compound  space group  system  experimental value  functional  computed band gap [eV]
10H-CSi  P3m1, no. 156  -  CSi (4H, P63mc): band gap = 3.23 eV (300 K)  DFT-PBEsol  1.9
trigonal Se  P3221  -  band gap = 1.74 eV (hexagonal, 300 K)  PBE+D3(BJ)  0.4
RuFeAl2  P4/mmm  -  -  DFT (LDA)  0.0
CsLuMn2O6  P-6m2, no. 187  under an applied pressure of 6 GPa  -  DFT-PBEsol  0.0
GeO6Si2  C2, no. 5  under biaxial strain of +2.4% in the (001) plane  -  PBE+D3(BJ)  4.5
CW2  Pbcn, no. 60  [001] axis strained by +1.6%, remaining dimensions unchanged  unstrained CW2 (orthorhombic, Pbcn): band gap = 0 eV (metallic, no gap)  DFT-PBEsol  0.0
HfO9Pb3TiZr  P3m1, no. 156  under biaxial strain of +1% in the (0001) plane  -  PBE0  4.8
MgSSnTe  R3m, no. 160  under biaxial strain of -0.5% in the (0001) plane  -  HSE06@PBE  0.5
A-type La2O3  -  under biaxial strain of +1% in the (0001) plane  unstrained La2O3 (P-3m1): band gap = 5.5 eV  DFT-HSE06  5.2
I6PbTl4  Pbam, no. 55  -  band gap = 2.35 eV (295 K, optical absorption edge)  DFT-PBEsol  2.0
AlGa2N4Y  Pm, no. 6  -  -  HSE06@PBE  2.4
Hf3O8Si  Cmmm, no. 65  Pmmm site ordering  -  DFT-PBE  2.6